ordered Mg<sub>0.25</sub>Cd<sub>0.25</sub>Zn<sub>0.5</sub>O (I-4m2, #119), biaxially strained by +1% in the (001) plane; MACE-MPA-0 (machine-learned potential); volume per atom: 11.1 Å^3/atom
MgCdF4 (I41md); r2SCAN meta-GGA; volume per atom: 13.0 Å^3/atom
intermetallic LiTi<sub>2</sub>Ir<sub>3</sub> (P4/mmm, #123); HISS; volume per atom: 13.7 Å^3/atom
ordered Cd<sub>0.5</sub>Hg<sub>0.25</sub>Zn<sub>0.25</sub>Se<sub>0.75</sub>S<sub>0.25</sub> (Pmm2, #25), biaxially strained by -1.2% in the (001) plane; SCAN+rVV10; volume per atom: 25.7 Å^3/atom
intermetallic MoAl<sub>5</sub> (P6<sub>3</sub>22, #182); DFT (PBEsol); volume per atom: 15.2 Å^3/atom; vs experiment: volume 15.43 Å³/atom (diffraction)
NiAuIn2 (P4/mmm), at 10 GPa; r2SCAN-L; volume per atom: 16.5 Å^3/atom
WC-type MoP, biaxially strained by +1.5% in the (0001) plane; WC; volume per atom: 14.6 Å^3/atom; vs experiment: unstrained MoP (P-6m2): volume 14.35 Å³/atom (diffraction)
strontium nitride (SrN<sub>6</sub>) (Fddd, #70); PET-MAD-S 1.6 (machine-learned potential); volume per atom: 15.0 Å^3/atom
intermetallic Mg<sub>2</sub>Sc<sub>2</sub>Pt<sub>3</sub> (R-3m, #166); DFT (PBEsol); volume per atom: 18.2 Å^3/atom
LuNbAl4 (F-43m); DFT (PBEsol); volume per atom: 17.1 Å^3/atom
hexagonal diamond Sn (P6<sub>3</sub>/mmc, #194), biaxially strained by -1.5% in the (0001) plane; GFN1-xTB (tight binding); volume per atom: 33.9 Å^3/atom; vs experiment: unstrained Sn (I41/amd): volume 27.05 Å³/atom (diffraction)
As<sub>5</sub>AlN<sub>3</sub>P<sub>3</sub> (P3m1, #156); DFT-LDA (remark: doubtful: it relaxed to a cell whose proportions differ from the given one's by over 8%); volume per atom: 18.4 Å^3/atom
V3Mn2Pd (P4/mmm); DFT (PBEsol); volume per atom: 12.3 Å^3/atom
intermetallic Pd<sub>3</sub>In (R-3m, #166); r2SCAN meta-GGA; volume per atom: 16.0 Å^3/atom
barium strontium tin sulfide (BaSrSnS<sub>4</sub>) (Ama2, #40); HISS; volume per atom: 28.8 Å^3/atom
chalcopyrite MgSiN<sub>2</sub> (I-42d, #122); r2SCAN meta-GGA; volume per atom: 10.6 Å^3/atom
GaAl<sub>3</sub>N<sub>3</sub>P (Cm, #8); r2SCAN+D3(BJ)-ATM; volume per atom: 12.7 Å^3/atom
magnesium vanadium indium nitride (MgV<sub>4</sub>InN<sub>2</sub>) (P-6m2, #187); r2SCAN meta-GGA; volume per atom: 12.9 Å^3/atom
titanium palladium platinum germanide (Ti<sub>2</sub>PdPtGe<sub>2</sub>) (P-4m2, #115); HSE06 hybrid DFT; volume per atom: 17.2 Å^3/atom
intermetallic Ti<sub>3</sub>Co (Immm, #71); HSE06 hybrid DFT; volume per atom: 14.7 Å^3/atom
Sr<sub>2</sub>SCl<sub>2</sub> (P-3m1, #164); PET-OMat-S+D3(BJ) (machine-learned potential); volume per atom: 28.5 Å^3/atom
Zn<sub>4</sub>Cd<sub>2</sub>S<sub>3</sub>Se<sub>3</sub> (P3m1, #156), biaxially strained by +0.5% in the (10-10) plane; PET-OMAD-S (machine-learned potential); volume per atom: 22.6 Å^3/atom
Re6AlGe (Pm-3); HISS; volume per atom: 14.3 Å^3/atom
Sc2ZnHfO6 (R3); r2SCAN+D3(BJ); volume per atom: 11.5 Å^3/atom